First-principles data

Compound; Symmetry; Case; Functional; Remark; Result; experimental value
La2Pt2O7; Fd-3m, no. 227; -; HSE06 hybrid DFT; -; computed band gap 2.50 eV; -
LuHfTaN4; P21/c; -; TASK; -; computed excess of the least direct gap over the band gap in TASK 0.34 eV; -
ScZr2Co3Sb3; Imm2, no. 44; -; r2SCAN meta-GGA; -; volume 18.6 Å³ per atom; -
MgHg4S5; I-4m2, no. 119; -; r²SCAN+rVV10; -; volume 24.9 Å³ per atom; -
WRu; P-3m1, no. 164; -; r2SCAN meta-GGA; -; volume 14.8 Å³ per atom; -
Ag2SnCl4; I4/mmm, no. 139; -; r²SCAN+rVV10; -; net magnetic moment 0.00 μB per atom; -
Ti7Nb2N9; Fm-3m, no. 225; element: N; r²SCAN, with a core hole; -; "mean N 1s binding energy with a core hole 397.30 eV; range of the N 1s binding energies over the sites 0.58 eV"; -
Nb3Ru4Al8; Fm-3m, no. 225; -; r2SCAN meta-GGA; -; "shear modulus 96 GPa; Young's modulus 244 GPa"; -
lead(IV) sulfide; I4/mcm, no. 140; -; r²SCAN+rVV10; -; "density 6.42 g/cm³; energy above competing phases 27 meV/atom; cohesive energy 3.51 eV/atom"; -
Al3BC; P63/mmc, no. 194; -; r²SCANh; -; computed band gap 1.12 eV; -
NaCuS; P213, no. 198; -; DFT (PBEsol); -; bulk modulus 48 GPa; -
BaTiN2; Pbca, no. 61; -; DD-r²SCANH with spin-orbit coupling; -; computed band gap 2.97 eV; -
Ni12Au7Ga4; C2/m, no. 12; -; r2SCAN meta-GGA; -; bulk modulus 149 GPa; -
Sr5Ta4O15; P-3m1; -; r2SCAN meta-GGA; -; computed band gap 3.56 eV; band gap 4.51 eV (powder, optical absorption)
Cs6Pb5InBr18; P-1, no. 2; -; r²SCAN+rVV10; -; formation energy -1.46 eV per atom; -
YInTe2; R-3m, no. 166; -; HSE06 hybrid DFT; -; "computed least direct gap 1.37 eV; computed band gap with spin-orbit coupling 0.34 eV"; -
ZrSiO4; I41/amd; -; HSE06 hybrid DFT; -; computed band gap 6.45 eV; band gap 7.1 eV (estimate from synchrotron-excited luminescence spectra)
CaNi4B; P6/mmm, no. 191; (11-22) surface, spin-paired calculation; DFT (PBEsol); -; surface energy 1.95 J/m²; -
HgZn2BeTe4; P-42m, no. 111; (110) surface; r²SCAN+rVV10; -; surface energy 0.39 J/m²; -
orthorhombic neodymium cobaltite; -; (010) surface, spin-paired calculation; r2SCAN meta-GGA; -; surface energy 1.66 J/m²; -
Li4Ho3ScTe8; P3m1, no. 156; -; HSE06 hybrid DFT; 4f levels left out; computed band gap with spin-orbit coupling 1.48 eV; -
Li2ZnSiTe4; I-4; -; derived from HSE06, and from the study of doping limits (r²SCAN, against HSE06's band edges); -; span between the two doping limits 0.89 eV; -
MgAl2SiN4; I-42m, no. 121; -; HSE06 hybrid DFT; -; computed least direct gap 4.69 eV; -
Ta7TlTe2; P4/mmm, no. 123; -; r²SCAN+rVV10; -; bulk modulus 68 GPa; -